Task: estimate the r²SCAN result for Ga3InNAs3 (Cm).
Answer: highest Gamma-point phonon wavenumber of the calculated cell 516.6 cm^-1 and ΔH_mix relative to Ga4NAs3 (Cm) and In4NAs3 (Cm) 56.39 meV per atom

Q: What does HSE03 give for SnGa2Ni2 (P-3m1) (-1.5% (0001) biaxial strain) (remark: doubtful)?
A: The energy relative to the unstrained structure is 5.090 meV per atom.

Q: What does PBEsol give for MoSi2-type PdZr2 (I4/mmm) (remark: without LO-TO splitting)?
A: The highest-frequency Γ mode without LO–TO splitting is 229 cm^-1.

Q: What does HSE06 give for Nb3Mo3Al2 (R32)?
A: The E_f is -0.3 eV atom⁻¹.

Task: estimate the r²SCAN+D3(BJ) result for SnCdBeSiP4 (I-4).
Answer: direction-averaged optical dielectric constant 9.780 and long-wavelength refractive index n_∞ averaged over polarisation directions 3.127

Q: What does GW (G₀W₀@r²SCAN) give for LaCaNaBr6 (P3)?
A: The calculated E_gap is 6.6 eV.

Q: What does GW (G₀W₀@HSE06) give for Ga3ScO6 (R-3)?
A: The calculated smallest valence-to-conduction band gap at the same k-point is 5.225 eV.

Task: estimate the vdW-DF3-opt1 result for stannite HgCu2GeS4 (I-42m).
Answer: mean atomic volume 20 Å³ per atom
In the lab, it shows a volume of 19.84 Å³/atom (diffraction).

Task: estimate the DSH result for Mg3Hf2TiIr3Al3 (Imm2).
Answer: calculated E_gap 1.3 eV

Q: What does r²SCAN give for Pt2CoAl3 (P4/mmm) (-0.75% uniaxial strain along [110]) (remark: without LO-TO splitting)?
A: The highest-frequency Γ mode without LO–TO splitting is 360 cm^-1.

Task: estimate the WC result for CaAuCu4 (F-43m).
Answer: mean atomic volume 15 Å³ per atom

Task: estimate the PET-OMat-S (machine-learned potential) result for Pb3Fe2Mn (Cmmm) (remark: without LO-TO splitting).
Answer: highest-frequency Γ mode without LO–TO splitting 209 cm^-1